WAlO4 (P2_1/c) by GGA-PBEsol -> average volume per atom 10.1 Å^3/atom [measured: WAlO4 (C2/m): volume 9.78 Å³/atom (diffraction)]